Calculated properties

| Compound | Symmetry | Case | Functional | Remark | Result | measured |
|---|---|---|---|---|---|---|
| Al2 As2 In1 Sb1 | #156 | - | DFT (r2SCAN) | - | crystal density 4.533 g/cm3; average distance from each atom to its closest neighbor 2.539 Å; lattice parameter a 4.234 Å; cell parameter along the c axis 10.39 Å; average distance from the Sb site to its 4 nearest neighbors 2.638 Å | - |
| stannite Cu2HgSnSe4 | #121 | - | SG4 | - | mean atomic volume 24 A^3/atom | volume = 24.25 Å³/atom (diffraction) |
| infinite-layer CaCuO2 | - | under biaxial strain of +0.8% in the (110) plane | DFT (r2SCAN) | - | relative change in the (110) interplanar spacing -0.316 % | - |
| In2 Pb1 Rb2 Sn1 | #99 | - | hybrid DFT (HSE06) | - | mean atomic volume 37 A^3/atom | - |
| Cu2 In1 Rh1 | #123 | uniaxial [001] strain of +1.2% | r²SCAN+D3(BJ)-ATM+SOC | - | mean atomic volume 14 A^3/atom | - |
| L21 TiCu2Al | - | biaxially strained by +2% in the (110) plane, cell otherwise fixed | PET-OMAD-S (machine-learned potential) | - | E(ε) − E(0) 9.665 meV/atom; ⟨σ_∥⟩ (tension positive) 5.584 GPa | - |
| Cu1 Ti3 | #225 | same cell size and shape as Ti3Ir | LAK | doubtful: the cells may be in different spin or electronic states, so their differences needn't come from the stated change | D(E) averaged from about 0.2 eV below to about 0.2 eV above E_F 0.519 states/eV per atom; average electron speed at the Fermi level 1.969 10⁵ m/s | - |
| V2W3N5 | P-6m2 | - | DFT (r2SCAN) | - | phonon-limited basal-plane resistivity at 300 K 22.17 uOhm cm; c-axis ρ_e-ph at 300 K 27.15 uOhm cm; total EPC strength λ 0.659; electron mean free path λ (300 K) 4.253 nm | - |